{"compound": "orthorhombic Ag₂OF", "space_group": "Imma", "method": "r2SCAN", "volume [Å³/atom]": 14.0}
{"compound": "monoclinic thallium copper scandium fluoride (TlCuScF₆)", "space_group": "C2", "method": "r2SCAN", "energy above hull [meV/atom]": 56, "cohesive energy [eV/atom]": 4.60, "density [g/cm³]": 4.59, "formation energy with spin-orbit coupling [eV/atom]": -2.879}
{"compound": "Sc4RuPd", "space_group": "P4/mmm", "method": "r2SCAN", "log moment slope with log volume": -1.56, "hydrostatic bulk modulus [GPa]": 80.5}
{"compound": "monoclinic mercury manganese tin chloride (HgMn₂SnCl₈)", "space_group": "P2/m", "method": "r2SCAN+U+rVV10", "hole mass (along [10−1]) [m_e]": 0.75, "hole mass (along b) [m_e]": 1.8, "hole mass (at 5° from [101]) [m_e]": 8.3}
{"compound": "monoclinic sodium hafnium fluoride (Na₃HfF₇)", "space_group": "Cm", "method": "r2SCAN", "field gradient Vzz (Hf) [×10²¹ V/m²]": 7.09, "field gradient's asymmetry (Hf)": 0.11, "quadrupole coupling size (Hf) [MHz]": 578, "highest NQR line (Hf) [MHz]": 124}
{"compound": "trigonal lithium lutetium arsenide (Li₃LuAs₂)", "space_group": "P3̄m1", "method": "r2SCAN", "quadrupole coupling size (As) [MHz]": 4.32, "highest NQR line (As) [MHz]": 2.16}
{"compound": "monoclinic K₃HS₂O₈", "space_group": "C2/c", "measured": "volume 13.83 Å³/atom (5 K, diffraction)", "method": "r2SCAN", "volume [Å³/atom]": 14.1}
{"compound": "monoclinic Ag₃Cl₄F", "space_group": "Cc", "method": "r2SCAN+rVV10", "mean Bader basin volume (Ag) [Å³]": 17.4, "mean Bader basin volume (Cl) [Å³]": 26.3, "mean Bader basin volume (F) [Å³]": 15.6}
{"compound": "monoclinic barium platinum vanadium oxide (BaPtV₂O₈)", "space_group": "C2/m", "method": "r2SCAN", "mean Bader charge (Ba) [e]": 1.71, "mean Bader charge (Pt) [e]": 1.82, "mean Bader charge (V) [e]": 2.24, "mean Bader charge (O) [e]": -1.00}
{"compound": "orthorhombic Mg-V-Ir compound Mg₂VIr₃", "space_group": "Cmmm", "method": "r2SCAN", "permittivity at 633 nm (ε1)": 12, "permittivity at 633 nm (ε2)": 32}
{"compound": "triclinic Cs₂Li₂SiS₄", "space_group": "P1̄", "method": "r2SCAN+rVV10", "hole mass (at 18° from the normal to the bc plane) [m_e]": 1.5, "hole mass (at 10° from [01−1]) [m_e]": 3.1, "hole mass (at 28° from [1−1−1]) [m_e]": 14}
{"compound": "monoclinic zirconium palladium silicide (ZrPdSi)", "space_group": "P2₁/m", "method": "r2SCAN", "volume [Å³/atom]": 16.4}
{"compound": "hexagonal barium strontium platinum boride (BaSrPt₈B₂)", "space_group": "P6/mmm", "method": "r2SCAN", "electrons per atom (filled shells, Ba 5p)": 6.0, "band centre from the Fermi level (filled shells, Ba 5p) [eV]": -12.61, "electrons per atom (filled shells, Pt 5d)": 9.0, "band centre from the Fermi level (filled shells, Pt 5d) [eV]": -3.16, "electrons per atom (filled shells, B 2p)": 2.6, "band centre from the Fermi level (filled shells, B 2p) [eV]": -5.15}
{"compound": "orthorhombic thallium cerium gold selenide (TlCeAuSe₃)", "space_group": "Cmcm", "method": "r2SCAN+rVV10", "electrons per atom (filled shells, Au 5d)": 9.5, "band centre from the valence band top (filled shells, Au 5d) [eV]": -3.87, "electrons per atom (filled shells, Se 4p)": 4.4, "band centre from the valence band top (filled shells, Se 4p) [eV]": -2.39}
{"compound": "tetragonal scandium zirconium antimonide (ScZr₃Sb₂)", "space_group": "I4mm", "method": "r2SCAN", "permittivity at 633 nm (ε1)": -2.3, "permittivity at 633 nm (ε2)": 17}
{"compound": "orthorhombic titanium manganese phosphide (Ti₃Mn₄P₄)", "space_group": "Immm", "method": "r2SCAN", "mean Bader charge (Ti) [e]": 1.41, "mean Bader charge (Mn) [e]": 0.38, "mean Bader charge (P) [e]": -1.44}